Computed values

formula	symmetry	system	method	computed VBM–CBM gap [eV]	expt.
lanthanum calcium borate	C2, No. 5	-	hybrid DFT (HSE06)	7.6	band gap 8.3 eV
La<sub>2</sub>Se<sub>5</sub>Sn	Pbam, No. 55	-	hybrid DFT (HSE06)	0.0	La2Se5Sn (phase not stated): optical gap 1.65 eV
scheelite-type strontium tungstate	-	-	r²SCAN+U	5.0	-
Si28C3O	I-43m	no spin	B3LYP	1.1	-
MnGaSi	I4/mmm	-	DFT (r2SCAN)	0.0	-
CoAs	P63/mmc	-	r²SCAN+rVV10	0.0	CoAs (Pnma): band gap 0 eV (metallic, no gap)
LiMn(PO4)F	P-1	-	r²SCAN+U	1.5	-
Mg<sub>6</sub>O<sub>8</sub>Ti	Fm-3m, No. 225	-	hybrid DFT (HSE06)	5.5	-
LiBeN	P21/c	-	evGW0	4.9	-
AlFeNb	Amm2, No. 38	-	DFT (r2SCAN)	0.0	-
lutetium pyrogermanate	C2/m, No. 12	-	hybrid DFT (HSE06)	5.8	-
zinc-blende magnesium sulfide	-	-	hybrid DFT (HSE06)	4.6	-
CoLa<sub>2</sub>O<sub>4</sub>	P4<sub>2</sub>/ncm, No. 138	-	DFT (r2SCAN)	1.3	-
SrInSnH	P3m1	-	hybrid DFT (HSE06)	0.8	-
AsIn<sub>31</sub>S<sub>16</sub>Te<sub>32</sub>	Cm, No. 8	-	HSEsol	1.4	-
ilmenite-type zinc metastannate	-	-	DD-RSH-CAM with spin-orbit coupling	4.4	optical gap 3.7 eV (at an unstated temperature, by optical absorption)